compound & space group & theory & atomic volume [Å³/atom] & measured \\
\hline
Er$_{2}$YO$_{4}$I & Cmcm & DFT (PBE) & 18 & - \\
tetragonal thallium indium selenide & - & DFT (PBEsol) & 27 & volume = 27.90 Å³/atom (diffraction) \\
TlBiSBr$_{2}$ & P2$_{1}$/m & rev-vdW-DF2 & 32 & - \\
chalcopyrite CuAlS2 & I-42d & DFT (PBE) & 19 & volume = 18.57 Å³/atom (diffraction) \\
LiLa2SbN4 & P21/m & r²SCAN+rVV10 & 15 & - \\
titanium(III) borate & C2/c & r²SCANh & 9 & TiBO3 (R-3c): volume = 9.42 Å³/atom (diffraction) \\
lithium calcium phosphide LiCaP & P4/nmm & LAK & 19 & - \\
manganese rhenium nitride MnReN$_{2}$ & P6$_{3}$/mmc & r2SCAN meta-GGA & 11 & - \\
magnesium vanadium oxide MgV$_{4}$O$_{5}$ & I4/mmm & r2SCAN meta-GGA & 10 & - \\
Pr-Mg-Bi compound Pr$_{3}$MgBi$_{5}$ & P6$_{3}$/mcm & r2SCAN meta-GGA & 30 & - \\
Th(PO$_{4}$)F & Pnma & r2SCAN meta-GGA & 15 & - \\
manganese titanium oxide Mn$_{3}$Ti$_{3}$O$_{8}$ & P222$_{1}$ & r²SCAN+U & 12 & - \\
Ta-Re compound TaRe & Fd$\bar{3}$m & r2SCAN meta-GGA & 16 & - \\
magnesium manganese oxide Mg$_{2}$MnO$_{4}$ & Imma & r2SCAN meta-GGA & 10 & - \\
CsKCd2F6 & R32 & r²SCAN+rVV10 & 17 & - \\
rubidium iron fluoride RbFe$_{2}$F$_{6}$ & Fmmm & r²SCAN+U & 14 & RbFe2F6 (Pnma): volume = 14.78 Å³/atom (296 K, diffraction) \\
Cs-Au-In compound Cs$_{2}$AuIn & Cmcm & r2SCAN meta-GGA & 47 & - \\
TlCaSiF$_{7}$ & Cmcm & r2SCAN meta-GGA & 16 & - \\
Tl3POS3 & P-1 & r2SCAN meta-GGA & 26 & - \\
manganese bismuth telluride & R$\bar{3}$m & r²SCAN+rVV10 & 32 & volume = 31.69 Å³/atom (diffraction) \\
zinc iron oxide & R3m & r2SCAN meta-GGA & 11 & ZnFe2O4 (Fd-3m): volume = 10.74 Å³/atom (diffraction) \\
Co(OH)F & Pmn21 & r²SCAN+U+rVV10 & 9 & - \\
mercury cadmium oxide Hg$_{4}$CdO$_{5}$ & C2 & HSE06+D3 & 16 & - \\
RbNa2SbS4 & I-42m & DFT (PBE) & 30 & - \\